First-principles data

formula & space group & case & functional & remark & result & measured \\
\hline
Cd2 Mg3 S3 Se3 Zn1 & P31m & - & SevenNet-l3i5+D3(BJ) (machine-learned potential) & - & bulk modulus 55 GPa & - \\
CoNiB2 & Amm2 & (010) surface, 5.8 Å film & DFT-PBE & - & mean distance to the nearest neighbour 1.909 Å; distance between the film's outermost nuclei 4.261 Å; shortest distance between two atoms 1.732 Å & - \\
ordered Mg$_{0.5}$Zn$_{0.5}$Ga$_{2}$O$_{4}$ & F$\bar{4}$3m & - & PBE+D3 & doubtful: it includes the strain energy of another functional's geometry & energy of mixing from ZnGa2O4 and MgGa2O4 in the Fd-3m structure -1.347 meV/atom & - \\
In1 Sc1 Se3 & P3m1 & - & PBE+D3(BJ) & - & volume 26.1 Å³ per atom & - \\
ideal β-cristobalite GeO$_{2}$ & - & - & DFT-PBE & - & volume 21.3 Å³ per atom & GeO2 (P42/mnm): volume 9.26 Å³/atom (diffraction) \\
ordered Ta$_{0.5}$Nb$_{0.5}$N & Pmm2 & (010) surface, 10.3 Å thick layer & DFT-PBEsol & - & surface energy 3.34 J/m² & - \\
La1 P4 Y3 & I4/mmm & (100) surface, 5.8 Å thick layer & MACE-MPA-0 (machine-learned potential) & - & surface energy 0.75 J/m² & - \\
S1 Ta1 Te1 & R3m & nanosheet, 1 layer thick & PBE+D3(BJ) & - & cleavage energy 0.61 J/m² & - \\
S2 Sb2 Sn1 Te2 & R3m & neutral antimony-on-tellurium antisite (3-fold site), 28-atom supercell, referenced to the pure elements & rev-vdW-DF2 & doubtful & defect formation energy 0.09 eV & - \\
ordered AlP$_{0.75}$As$_{0.25}$ & Cm & neutral arsenic-on-aluminum antisite (site 1 of 4), 48-atom supercell, referenced to the pure elements & AM05 & doubtful: it includes the strain energy of another functional's geometry & defect formation energy 2.38 eV & - \\
Bi1 Sb1 Se1 Te2 & C2/m & nanosheet, 2-layer-thick film & PBE+D3(BJ) & - & mean distance to the nearest neighbour 3.000 Å; height between the outermost atoms 17.11 Å; mean spacing of the layers 9.912 Å & - \\
zinc-blende AlP & F-43m & (110) surface, 3.9 Å film & DFT-HSE06 & - & theoretical smallest direct gap 3.225 eV & bulk AlP (cubic, F-43m): smallest direct gap 3.6 eV (4.2 K, at Γ point) \\
Nb1 S2 Se2 W1 & P$\bar{6}$m2 & neutral tungsten vacancy defect, calculated in a cell of 24 atoms & PBE+D3(BJ) & - & mean outward shift of the defect site's first shell of neighbours 0.053 Å; largest shift of a host atom 0.094 Å & - \\
Ge4 Ti1 V1 & F222 & (110) surface, 8.5 Å thick layer & optB88-vdW & - & net moment 0.15 μB per atom & - \\
Al3 Cu1 Ni1 & P$\bar{3}$m1 & (11$\bar{2}$0) surface, 6.1 Å thick layer & DFT (LDA) & doubtful & density of states within about 0.2 eV of the Fermi level 0.465 states/eV per atom & - \\
stannite Cu2CdGeSe4 & I-42m & (100) surface, 5.7 Å film & DFT-PBEsol & - & electron affinity 4.46 eV & - \\